DFT results

marcasite iron ditelluride (Pnnm, no. 58), neutral V_{Fe}, 24-atom host supercell, Te-rich regime by r²SCAN -> defect formation energy 1.0 eV
GaInSeTe (R3m, no. 160) by r2SCAN+D3(BJ) -> formation energy from the elements -0.5 eV atom⁻¹
ordered Ba0.5Sr0.5O(110) surface (P4/mmm, no. 123), 8.2 Å thick by PBE -> E_surf 0.4 J m-2
FeNi2 (P2/m), (001) surface, 6.0 Å film by optB88-vdW -> near-Fermi-level density of states (DOS, window half-width ≈ 0.2 eV) 1.020 states/eV per atom, spin polarisation in the vicinity of the Fermi level -70.88 %, largest atomic spin magnetic moment 2.874 μ_B
ordered Sc0.5In0.5N (P3m1, no. 156) by PBEsol -> calculated lowest direct bandgap 1.440 eV
SSb4Se2Te3, Bi_{Se} (6-fold site) in a sheet, 1 out of 4 by HSE06 (remark: doubtful) -> WF 5.3 eV
AuGaTe2(11-20) surface (P3m1, no. 156), 8.8 Å thick by PBE+D3(BJ) -> calculated lowest direct bandgap 0.963 eV
Fe2As (P4/nmm), Pt substituting for Fe (12-fold site), 1 in 16 by SevenNet-0 (machine-learned potential) -> substitution energy E_sub 0.4 eV
beta-W-type InNb3 by PBEsol -> near-Fermi-level density of states (DOS, window half-width ≈ 0.4 eV) 1.300 states/eV per atom
ordered Zr0.5Ti0.5Si2 (P21/m, no. 11), Hf_{Zr}, 1 out of 4 by PBE -> cell parameter a 7.238 Å, length of lattice vector b 3.625 Å, length of lattice vector c 7.340 Å, average distance from the dopant site to its 10 nearest neighbors 2.791 Å, relative change in volume per atom -0.356 %
TiO2 (titanium(IV) oxide) (Pnma, no. 62) by optB88-vdW -> calculated bandgap 3.1 eV [expt.: TiO2 (anatase, I41/amd): band gap 3.2 eV (bulk value)]
AsGa2In2N3 (Pm, no. 6) by AM05 -> calculated bandgap 0.0 eV
AgBi3Na2S6 (P-1, no. 2), neutral Bi_{Na}, 24-atom supercell, referenced to the pure elements by r²SCAN (remark: doubtful: it includes the strain energy of another functional's geometry) -> defect formation energy 3.6 eV
CGe3Si3Sn (Pmm2, no. 25), neutral Sn_{Si} (next to 2 C), periodic cell with 32 atoms by r²SCAN -> near-Fermi-level density of states (DOS, window half-width ≈ 0.4 eV) 0.140 states/eV per atom
WMoSi4, (100) film, about 8 Å thick ({001} on the underlying tetragonal axes) by LDA (VWN) -> near-Fermi-level density of states (DOS, window half-width ≈ 0.2 eV) 0.564 states/eV per atom
Ge3SiO8 (P2/m), neutral Ge vacancy (site 2 of 2), 48-atom cell, from the pure elements by r²SCAN -> defect formation energy 12.4 eV
hexagonal close-packed aluminium, Cd_{Al}, 1 out of 48 by PBEsol (remark: doubtful) -> near-Fermi-level density of states (DOS, window half-width ≈ 0.4 eV) 0.395 states/eV per atom
In3GaSe5S (P1) by PBE -> average volume per atom 25 Å3/atom
GeP (germanium monophosphide) (C2/m, no. 12), two-dimensional (2D) nanosheet, 1 layer thick by PBEsol+D3(BJ) -> calculated lowest direct bandgap 1.728 eV [expt.: bulk GeP (C2/m): band gap 0.9 eV]
monoclinic Cr5Te8 by PBEsol -> formation energy from the elements -0.1 eV atom⁻¹
MnGa2S4 (manganese gallium sulfide), Bi_{Mn} in a sheet, 1 out of 4 by PBE -> near-Fermi-level density of states (DOS, window half-width ≈ 0.4 eV) 0.273 states/eV per atom, spin polarisation in the vicinity of the Fermi level 5.72 %, total magnetic moment per cell 13.63 μ_B, largest atomic spin magnetic moment 3.940 μ_B
Mg2O3Zn(100) surface (C2/m, no. 12), 19.2 Å thick by HSE06@PBE -> electron affinity (EA) 2.4 eV
Sb4SeTe5 (P2/m), sheet, 2 layers by r2SCAN+D3(BJ) -> mean NN distance 2.993 Å, vertical distance between the top and bottom atoms 17.67 Å, average spacing between adjacent layers 10.31 Å
CaGe2Pd2 (I4/mmm, no. 139) by PBE -> average volume per atom 19 Å3/atom